We ran PBEsol on monoclinic AlGaIn4N6 (Cm, No. 8) (-3.6% uniaxial strain along [100]) and found that its calculated direct band gap is 0.505 eV.
When monoclinic ordered Lu2In2Al0.5Ga0.5N5 (Pm, No. 6) (on the lattice of Sc4In4AlGaN10) is calculated with HSEsol, the calculated direct band gap is 2.964 eV.
When tetragonal TiZnCdSe4 (I-4, No. 82) (+1.5% biaxial strain in the (001) plane) is calculated with PBEsol, the calculated direct band gap is 1.331 eV.
When GaAlN2O8 (C2) (-1.6% biaxial strain in the (001) plane) is calculated with HSE06@PBE, the calculated direct band gap is 6.344 eV.
We ran HSE06@PBE on hexagonal AlB3N4 (P-6m2, No. 187) and found that its calculated direct band gap is 3.971 eV.
When orthorhombic SnCsBr2I (Amm2, No. 38) is calculated with PBEsol (remark: doubtful: the gap is so narrow that the bands may be crossed or inverted), the calculated direct band gap is 0.036 eV. As measured, SnCsBr2I (alloy, Pm-3m) has a band gap of 1.65 eV (optical absorption onset).
We ran HSEsol on cubic lead titanate (Pm-3m, No. 221) and found that its calculated direct band gap is 2.695 eV.
We ran PBE0 on orthorhombic Ti2HfBa3O9 (Pmm2, No. 25) and found that its calculated direct band gap is 4.729 eV.
We ran PBE on Sn3GeO8 (P2/m) and found that its calculated direct band gap is 0.644 eV.
When hexagonal V3Ga3N8 (P-6, No. 174) (-1% biaxial strain in the (0001) plane) is calculated with PBE (remark: doubtful: the gap is so narrow that the bands may be crossed or inverted), the calculated direct band gap is 0.623 eV.
We ran r²SCAN on tetragonal lithium zinc thiophosphate (LiZnPS4) (I-4, No. 82) (-4.5% biaxial strain in the (001) plane) and found that its calculated direct band gap is 3.170 eV.
We ran HSE06@PBE on monoclinic ordered Mg0.375Zn0.625S (Pm, No. 6) (-2% biaxial strain in the (100) plane) and found that its calculated direct band gap is 3.559 eV.
We ran PBEsol on rhombohedral ordered In0.5Al0.5P0.5As0.5 (R3m, No. 160) (+3% biaxial strain in the (0001) plane) and found that its calculated direct band gap is 0.663 eV.
We ran HSE06@PBE on WMoO6 (P4cc) and found that its calculated direct band gap is 2.429 eV.
When rhombohedral InNaSe2 (R-3m, No. 166) (+2.4% uniaxial strain along [1-100], other dimensions held) is calculated with revPBE+D3(BJ), the calculated direct band gap is 1.382 eV.
When delafossite RhCuO2 is calculated with PBEsol, the calculated direct band gap is 0.999 eV.